Computed values

gas-phase reaction PBr3 + H2O → PBr2(OH) + HBr by ωB97M(2)//PBE0-D3(BJ) (remark: not checked against measurements; the barrier from the reactants' complex may be much higher) → single-step enthalpy barrier at 298 K from separated reactants 179.6 kJ/mol
NH₂/NH₃-terminated AlN(0001) (3:1, one ligand on every top Al) after HF adsorption at 6.0 nm⁻², periodic surface cell, 1.00 nm² in area by r²SCAN+rVV10 (remark: the polar slab has an unscreened field) → number of cleaved back bonds in the supercell 0.0
gas-phase dissociation GaMePh → GaMe + Ph by ωB97M-V//ωB97X-D3(BJ) (remark: not checked against measurements) → energy required to break the bond at T = 0 K 1.82 eV
ceria (CeO₂), F in an interstitial position (Fᵢ), chemical potentials referenced to the elemental phases by DFT-HSE06 (remark: a lower state may be missing; the guest may have taken a host atom's site; not checked against measurements) → E_form at the VBM (q = +3) -4.88 eV, E_form at the VBM (q = +1) -2.50 eV
tungsten aluminum boride MAB phase, c < a < b setting by DFT-r2SCAN → a-axis length 3.203 Å, b 13.911 Å, c lattice constant 3.106 Å [experiment: a = 3.202, b = 13.906, c = 3.102 Å (single crystal, 293 K, single-crystal diffraction, on the paper's own axes)]
the reaction AlCl3* → AlCl2* + Cl* on Ir(111) by r²SCAN+rVV10//rev-vdW-DF2 (remark: the same calculation in rev-vdW-DF2 missed its lab check) → barrier height from the adsorbed reactant to the transition state 0.32 eV, energy of the activated complex relative to the reactant in the gas phase -2.15 eV
Al–Sc co-doped polar o-phase HfO₂ (Pca2_1) with Al on 3.12% and Sc on 3.12% of cation sites, compensated by vacancies on 1.56% of O sites, no applied stress, Hf₃₀AlScO₆₃ quasirandom supercell (one configuration), homogeneous reversal via polar-spacer layer interchange by DFT-r2SCAN (remark: the same calculation in r2SCAN+rVV10 missed its lab check; another path to the same state is lower; real films switch at far lower fields) → intrinsic coercive field from the maximum slope of the switching path, forward 15.9 MV/cm, intrinsic coercive field for backward switching, from the steepest slope of the energy path 13.2 MV/cm
HfCl₄/fluorinated rutile-SnO₂(110) (F_t 4.7 nm⁻², F_br 4.7 nm⁻²), associative (non-dissociative) adsorption at 0.78 nm⁻² by RPBE-D3//r²SCAN+rVV10 (remark: not checked against measurements; partly dissociated, with a bond stretched by over 18%; depends on the slab's thickness; a bond of the surface opens) → adsorption energy, defined as E(adsorbate/surface) − E(surface) − E(free adsorbate) -0.76 eV
monoclinic gallium oxide, Ni dopant on a Ga site (Ni_Ga), charge 0, spin 1/2, on the Ga site with 6 O at a mean 2.00 Å, about C1 symmetry, nucleus: Ga with 6 O at 1.90 to 2.12 Å, 3.04 Å from the atom with the most spin by r²SCAN on HSE06 geometries (remark: the isotropic part lacks core polarization; in a test radical the isotropic part was over 25% off the all-electron value) → Fermi contact term for ⁶⁹Ga -14.3 MHz, anisotropic part (A∥ − a_iso)/2 of the ⁶⁹Ga hyperfine interaction -0.66 MHz
titanium disilicide (TiSi₂) (Fddd), randomly located titanium vacancy defects (V_Ti), 2.9 defects per 100 lattice sites, i.e. 9% of the Ti sublattice, static lattice, directionally averaged by PBEsol + Kubo-Greenwood (remark: not checked against measurements) → residual (zero-temperature) resistivity 77.2 μΩ·cm, ρ_res/c (c = defect concentration) 27 μΩ cm per % of sites
reaction of H₃O⁺(aq) with the SnO₂ model cluster Sn(OH)₃-OSn(OH)₃ that hydrolyzes the Sn–O bond, hydrolysis in 1 M etchant with 3 extra explicit solvent waters by r²SCAN-D4/SMD//B3LYP-D4 (remark: this method missed its lab check; the metal has fewer neighbors than in many solids, so may react far more easily than its film; the metal may hold too few waters; ωB97M-V's barriers on metals are below measured ones; forms with a further bridge, which can be much lower, were left out) → Δ‡G at 25 °C (greatest increase from the reactants or any preceding local minimum) 46.9 kJ/mol, per-bond log10 TST rate (rate in s⁻¹) for 1 M etchant at T = 25 °C 4.6
Ru(0001) (clean surface), full inhibitor layer of benzotriazole (bound by benzotriazole → C6H5N3*), surface cell area 1.57 nm², 1.9 molecules nm⁻² by optB88-vdW//r²SCAN+rVV10 (remark: r2SCAN+rVV10 missed its lab check on layers' densities and losses) → average ΔE of reaction per molecule -3.47 eV, reaction energy for returning the most weakly bound molecule to the layer -2.95 eV
bare RuAl(110) surface, C atom (bonded to 2 H and 2 C; one of 2 alike) of intact adsorbed BuSH, adsorbed at a surface density of 1.00 × 10¹⁴ per cm² by PBEsol ΔSCF on r²SCAN+rVV10 geometries (remark: its lab check passed, but had no case like this; at best metastable, as a reacted form is lower; the hole is probably overscreened in this small cell; a charge-transfer final state, so the main line may lie higher) → C 1s binding energy (referenced to the Fermi level, calibrated to one measured line) 285.39 eV
non-crystalline InGaZnO₄, O atom (bonded to 1 In, 1 Ga and 1 Zn; 2.94 Å from the defect) at an O vacancy (charge +2; the missing O was bonded to 2 In, 1 Ga and 1 Zn; nearest metals In at 2.3 Å, In at 2.3 Å, Zn at 2.5 Å, Ga at 2.9 Å and Ga at 3.2 Å) by DFT-r2SCAN (remark: such values missed their lab check; a learned potential made the glass) → ¹⁷O C_Q 4.13 MHz, quadrupole asymmetry parameter η 0.15
CF₄ on clean W(110), associative (non-dissociative) adsorption at 0.88 nm⁻² by r²SCAN+rVV10 → adsorbate net charge from Bader analysis -0.05 e, adsorbate-induced work-function shift, Δφ -0.15 eV
reaction chain-C6* → CCCC* + C2* on Si-terminated PtSi(011) (axes b < a < c), chain-C6: a chain of bare carbon atoms by RPBE//rev-vdW-DF2 (remark: not checked against measurements) → reaction energy for separately adsorbed reactants and products 1.21 eV
amorphous phase of In-Ga-Zn-O with 5:1:6 cation stoichiometry, O atom (bonded to 4 In; 1.71 Å from the defect) at an O vacancy holding one H (charge -1; as H on metal; the missing O was bonded to 4 In; nearest metals In at 1.7 Å, In at 2.2 Å, In at 2.3 Å, In at 2.6 Å and In at 3.7 Å) by DFT-r2SCAN (remark: such values missed their lab check; a learned potential made the glass; it may ionize in a larger cell; metals trap two of the electrons, and in HSE06 such forms are almost never as stable as charge +1; the sign means little, as η is near 1) → ¹⁷O C_Q -2.06 MHz, quadrupole asymmetry parameter η 0.93
gaseous TaCl4(OiPr) by PBE0-D3(BJ) → dipole moment of the molecule, μ 4.17 D, HOMO level -8.57 eV, calculated HOMO-LUMO energy gap 5.44 eV, E_ZPVE 271.7 kJ/mol, standard entropy S° at 298 K 499 J/(mol K), harmonic wavenumber of the most intense infrared absorption 1058 cm^-1
amorphous ternary oxide containing indium and zinc in a mole ratio of 1 to 3, O atom (bonded to 1 In and 3 Zn; 2.66 Å from the defect) at an O vacancy holding one H (charge -1; as H on metal; the missing O was bonded to 1 In and 3 Zn; nearest metals Zn at 1.5 Å, Zn at 1.7 Å, Zn at 1.8 Å, Zn at 2.6 Å and Zn at 2.9 Å) by HSE06 on r²SCAN geometries (remark: such values missed their lab check; a learned potential made the glass; metals trap two of the electrons, and in HSE06 such forms are almost never as stable as charge +1) → ¹⁷O C_Q -2.63 MHz
the reaction Mo(CH2CHCH2)Cp(CO)* → MoCp(CO)* + CH2CHCH2* on Mo(110) by RPBE//rev-vdW-DF2 (remark: this method puts whole depositions too far uphill; close to its periodic image, so may depend on the cell's size) → reaction energy for separately adsorbed reactants and products -0.10 eV
dissociation of adsorbed AlHF into AlH* and F* on Al-terminated Al₃Ta(110) by RPBE//rev-vdW-DF2 (remark: this method puts whole depositions too far uphill) → reaction energy for separately adsorbed reactants and products 0.57 eV
α-AlF₃(011̄2) at its fivefold-coordinated site, reaction AlCl* + F* + HCl(g) → AlCl2* + HF(g) at a top Al atom (originally bonded to 5 F), periodic surface cell, 1.92 nm² in area by RPBE//r²SCAN+rVV10 (remark: not checked against measurements; a state may be metastable) → ΔE_uptake of the ligand 0.74 eV
single gas-phase pair of neutral I and Hg atoms, lowest electronic state found, unrestricted calculation by scalar-relativistic r²SCAN (remark: spin-contaminated, so the true ground state's may differ) → difference between the numbers of majority- and minority-spin electrons at 0.9 Å 1
amorphous Ta₂O₅ with 4.7 OH groups per square nanometer, reaction O-H* + TaCl5 → O-TaCl4* + HCl (first ligand exchange), slab model with a 1.27 nm² lateral cell by rev-vdW-DF2//r²SCAN+rVV10 (remark: not checked against measurements; one patch of a glass that a learned potential made; other bonds change too) → energy of adsorption before reaction, with negative values for bound states -2.26 eV, energy of the separated products relative to the separated reactants -1.35 eV, product-complex energy relative to the separated reactants (products adsorbed, not yet desorbed) -1.81 eV, E_des (product) 0.46 eV
added oxygen atom in amorphous WSi₂, in one cell, at the highest saddle of the easiest endless path, with nearby atoms Si 1.63, W 2.09, Si 2.14 Å away by DFT-r2SCAN (remark: a learned potential made the glass) → imaginary vibrational frequency of O in the fixed host (lowest of three modes) 226 cm⁻¹, O local vibrational mode (LVM) frequency (middle of three, fixed host) 348 cm^-1, frequency of the highest of three localized O vibrations with the host held fixed 799 cm^-1
reaction of H₃O⁺(aq) with the SiO₂ model cluster Si(OSiH₃)(OH)F-OSiH₃ that hydrolyzes the Si–O bond, associative pathway, 3 additional explicit waters, etchant concentration 1 mol/L by LC-ωPBE-D3(BJ)/SMD//B3LYP-D4 (remark: this method missed its lab check; probably too high, as the hydronium must stay beside the bond) → relative Gibbs energy of the post-reaction complex (25 °C, separated reactants as zero) 51.8 kJ/mol
CaSi (Cmcm), Ca vacancy by PBEsol + transition-state theory with r²SCAN vibrations (remark: the same calculation in r2SCAN missed its lab check on diffusion in compounds) → log10 of the defect diffusion coefficient along the c axis in cm²/s at 300 °C -12.3
CH₂CCH₂ adsorbed on Si-terminated IrSi(011) (axes b < a < c) by RPBE//rev-vdW-DF2 (remark: the same calculation in rev-vdW-DF2 missed its lab check on binding energies) → adsorption Gibbs free energy ΔG_ads(T, p) at T = 200 °C and p = 10 Pa, harmonic approximation 0.49 eV, adsorption Gibbs free energy ΔG_ads(T, p) at T = 300 °C and p = 10 Pa, harmonic approximation 0.77 eV, adsorption Gibbs free energy ΔG_ads(T, p) at T = 400 °C and p = 10 Pa, harmonic approximation 1.05 eV
amorphous Si3N4 with 4.3 NH2 and 4.3 NH per nm², O atom (bonded to O, and to N of the surface) of intact adsorbed O3, coverage 0.86 per nm² by HSE06 ΔSCF on r²SCAN+rVV10 geometries (remark: its lab check passed, but had no case like this; one small patch, and a learned potential made the glass; the surface is metastable, as it has a lower form; at best metastable, as a reacted form is lower; less sure, as electrons probably drifted into a level that the hole pulls down) → O 1s core ionization energy (relative to the vacuum level of the surface with no adsorbate, calibrated using one experimental peak) 537.60 eV
complex of one oxygen vacancy and 2 hydrogen atoms near the a-Al₂O₃/a-InGa₃Zn₂O₈ interface, d_int = 4.9 Å (in a-InGa₃Zn₂O₈, from interface #1) by DFT-HSE06 (remark: one site in one model; a lower structure may be missing; the passivant doesn't stay bonded at the defect; a nearby site is lower; a lower state of another sort isn't counted; includes a wider rearrangement of the stack; an unsure charge correction; not checked against measurements) → ΔE of the passivation reaction with H₂ molecules as reference, EF = midgap of a-InGa₃Zn₂O₈ (ΔE < 0 exothermic) -3.53 eV
Si(111) covered by 1 ML H (one per top Si atom), etch step (*Si)SiF3 + HF(g) + NH3(g) → *SiH + NH3(g) + SiF4(g) (HF breaking the last Si-Si back bond, with NH3 as the proton's relay; once the site has reacted with 2 HF), periodic surface cell, 1.15 nm² in area by HSE06-D3(BJ)//r²SCAN+rVV10 (remark: r2SCAN+rVV10 missed its lab check on barriers) → E(TS) − E(adsorbed state) 0.44 eV, transition-state energy relative to the separated reactants -0.46 eV, reverse reaction barrier with the products still adsorbed 1.51 eV, highest overall barrier between any state and a later state, with the desorption step counted 0.44 eV
[PtCl₂(OH)(H₂O)]- (solvent: water), SP-4 geometry, singlet spin state by B3LYP-D4/C-PCM with no outer waters → O-H bond distance (most positive H) 0.974 Å, ZPE correction 106.6 kJ/mol, CN(Pt) 4